{"formula": "wolframite NiWO4", "case": "-2% biaxial strain in the (100) plane", "xc": "GGA-PBEsol", "d_max from O to its first coordination shell [Å]": 2.088, "ε⊥ (normal to the (100) plane) [%]": 2.301}
{"formula": "cubic ZrN", "xc": "GGA-PBE", "calculated density [g cm⁻³]": 7.178, "mean nearest-neighbour distance [Å]": 2.300, "unit-cell edge length a [Å]": 4.601, "shortest interatomic distance involving Zr [Å]": 2.300, "measured": "density = 7.32 g/cm³ (fcc), a = 4.578 Å (fcc)"}
{"formula": "cubic CaTiO3", "xc": "r²SCAN", "Poisson's ratio (Hill)": 0.252, "isotropic aggregate VP [km s⁻¹]": 9.442, "transverse wave speed cT in a polycrystalline solid [km s⁻¹]": 5.440, "θD from the mean sound velocity [K]": 796.7, "measured": "CaTiO3 (orthorhombic, Pnma): transverse speed of sound = 5.07 km/s (polycrystal); CaTiO3 (perovskite, Pnma): Poisson's ratio = 0.25, longitudinal speed of sound = 8.84 km/s (isotropic aggregate), Debye temperature = 750 K (from elastic constants, from room-temperature mean sound velocity)"}
{"formula": "PdSTe", "sg": "P3m1", "xc": "PBE+D3(BJ)", "D(E) averaged from about 0.2 eV below to about 0.2 eV above EF [states/eV per atom]": 0.419, "intraband plasma frequency ωp (isotropic average) [eV]": 4.821, "Drude plasma frequency for light polarized in the basal plane [eV]": 5.032, "intraband plasma energy for polarisation parallel to the c axis [eV]": 4.370, "ρ × λ (directional average) [10⁻¹⁶ Ω m²]": 14.28, "(ρλ)_ab [10⁻¹⁶ Ω m²]": 13.38}
{"formula": "Hg3Bi2S2Cl8", "sg": "C2/m", "xc": "r²SCAN+D3(BJ)", "unit-cell edge length a [Å]": 13.03, "unit-cell edge length b [Å]": 7.426, "unit-cell parameter c [Å]": 9.291, "calculated density [g cm⁻³]": 5.681, "mean nearest-neighbour distance [Å]": 2.588, "∠(a, c) of the conventional cell [°]": 117.2, "measured": "a = 12.938, b = 7.383, c = 9.261 Å (on the paper's own axes); Hg3Bi2S2Cl8 (monoclinic): density = 5.744 g/cm³ (calculated from X-ray cell)"}
{"formula": "HfZrN2", "sg": "P3m1", "xc": "MACE-MPA-0 (machine-learned potential)", "volume [Å³ per atom]": 12.0}
{"formula": "tetragonal ZrO2", "case": "-1.5% uniaxial strain along [001]", "xc": "PET-OMat-S (machine-learned potential)", "lowest ω_opt(Γ) (< 0 if imaginary) [cm⁻¹]": 99.53}
{"formula": "ZrSi5N8", "sg": "R-3m", "xc": "GFN1-xTB (tight binding)", "remark": "doubtful", "conduction-band effective mass [m_0]": 2.59}
{"formula": "BaCdF2Cl2", "sg": "R-3m", "xc": "GGA-PBEsol", "conduction-band effective mass [m_0]": 0.64}
{"formula": "Nb2InC MAX phase", "sg": "P63/mmc", "case": "+1.5% biaxial strain in the (11-20) plane", "xc": "WC", "D(E) averaged from about 0.2 eV below to about 0.2 eV above EF [states/eV per atom]": 0.473}
{"formula": "Ba3HfTi2O9", "sg": "Amm2", "xc": "SCAN", "remark": "doubtful: it includes the strain energy of another functional's geometry", "formation energy from the elements [eV atom⁻¹]": -3.59}
{"formula": "TiTaO4", "sg": "I-4m2", "xc": "LAK", "D(E) averaged from about 0.2 eV below to about 0.2 eV above EF [states/eV per atom]": 0.333, "spin polarization P close to the Fermi level [%]": 80.35, "largest single-site spin moment (m_max) [Bohr magnetons]": 0.701}
{"formula": "FeSn2", "sg": "Fmmm", "case": "+1% uniaxial strain along [001]", "xc": "GGA-PBE", "magnetization M [Bohr magnetons per atom]": 0.00}
{"formula": "TiNb2Si6", "sg": "C222", "xc": "DFT-LDA", "volume [Å³ per atom]": 14.1}
{"formula": "NaLiTaNbO6", "sg": "R3", "xc": "GGA-PBE", "conduction-band effective mass [m_0]": 1.09}
{"formula": "InSn", "sg": "P63/mmc", "case": "+1% biaxial strain in the (11-20) plane", "xc": "MACE-MPA-0 (machine-learned potential)", "volume [Å³ per atom]": 29.7}
{"formula": "InGaAl2Sb4", "sg": "Pmm2", "xc": "GGA-PBE", "volume [Å³ per atom]": 31.9}
{"formula": "Ruddlesden-Popper Sr2HfO4", "sg": "I4/mmm", "xc": "PET-OMat-S (machine-learned potential)", "volume [Å³ per atom]": 15.5}
{"formula": "C14 SrMg2", "xc": "MACE-MPA-0 (machine-learned potential)", "volume [Å³ per atom]": 31.5, "measured": "volume = 31.40 Å³/atom (diffraction)"}
{"formula": "MoAl2", "sg": "Fm-3m", "xc": "GGA-PBEsol", "remark": "doubtful", "magnetization M [Bohr magnetons per atom]": 0.22}
{"formula": "calcite-type AlBO3", "xc": "GGA-PBEsol", "volume [Å³ per atom]": 8.0, "measured": "volume = 7.91 Å³/atom (diffraction)"}
{"formula": "CuAlTi2O6", "sg": "R3", "xc": "HSE", "calculated min. direct gap [eV]": 2.224}
{"formula": "Sc2Al3BN6", "sg": "Cm", "xc": "GLLB-SC", "calculated electronic band gap [eV]": 4.96}
{"formula": "VCr2O6", "sg": "P42/mnm", "xc": "r²SCAN", "largest single-site spin moment (m_max) [Bohr magnetons]": 2.395}